First-principles data

When HfSeTe in P3m1 is calculated with r2SCAN+rVV10, the volume per atom is 28.1 A^3/atom.
We ran LDA on Rb2MnPbS4 in I-42m (remark: not the ground state) and found that its maximum site-projected spin moment is 4.310 Bohr magnetons.
We ran HSE06 on TlIn4Cl2Br3 in C2/m (remark: doubtful: it includes the strain energy of another functional's geometry) and found that its enthalpy of mixing ΔH_mix from the C2/m end members Tl₅Cl₂Br₃ and In₅Cl₂Br₃ is -0.724 meV/atom.
When CaSr₃Ba₂O₆ in C2/m is calculated with HLE17, the calculated Eg is 3.56 eV.
When 2H-WS2 in P63/mmc (+3.38% shear strain between [11-20] and [0001]) is calculated with BEEF-vdW (remark: without LO-TO splitting), the highest optical phonon frequency at Γ is 426 1/cm. As measured, WS2 (P63/mmc) has a highest zone-centre phonon of 438 cm⁻¹ (at 300 K, by infrared reflectance, on a pressed pellet).
We ran LDA on Y2CoPtB in P4/mmm and found that its mean density of states in a window of roughly ±0.4 eV centred on EF is 0.677 states/eV per atom.
We ran GFN1-xTB (tight binding) on GeSi3 in P-4m2 (+2.4% uniaxial strain along [100], other dimensions held) and found that its calculated lowest direct bandgap is 0.325 eV.
We ran OFR2 on VSnS2Se2 in P-3m1 (+1% biaxial strain in the (0001) plane) and found that its magnetization M is 0.17 Bohr magnetons per atom.
When Al₄In₃P₇ in R3m is calculated with PBEsol, the electron band mass is 0.36 mₑ.
We ran HSE06 on half-Heusler IrTiSb in F4̄3m and found that its calculated lowest direct bandgap is 2.565 eV. In the lab, it shows a smallest direct gap of 2.4 eV (powder, diffuse reflectance).
We ran r2SCAN+D3(BJ) on ramsdellite-type titanium(IV) oxide ((100) plane strained biaxially by -1.2%) and found that its mean electronic dielectric constant ε∞ is 5.746 and its mean long-wavelength refractive index is 2.397. Experimentally, unstrained TiO2 (phase not stated) has a refractive index of 2.584 (single crystal). Experimentally, unstrained TiO2 (rutile, P42/mnm) has an electronic permittivity of 7.33 (low temperature).
When SnMgTe₂ in R3̄m is calculated with r2SCAN, the mean density of states in a window of roughly ±0.2 eV centred on EF is 0.030 states/eV per atom.
We ran vdW-DF3-opt1 on K2PtS2 in Cmc21 (at 3 GPa) and found that its calculated lowest direct bandgap is 1.735 eV.
We ran PBEsol on RhZr₂Hf in P4/mmm and found that its lowest Γ-point phonon frequency excluding acoustic modes (imaginary reported as negative) is 106.0 1/cm.
We ran vdW-DF3-opt1 on Al₂CuRh₃ in P4/mmm and found that its mean density of states in a window of roughly ±0.2 eV centred on EF is 0.509 states/eV per atom.
We ran r2SCAN on ZnPt₄La in F4̄3m and found that its formation enthalpy is -0.83 eV atom⁻¹.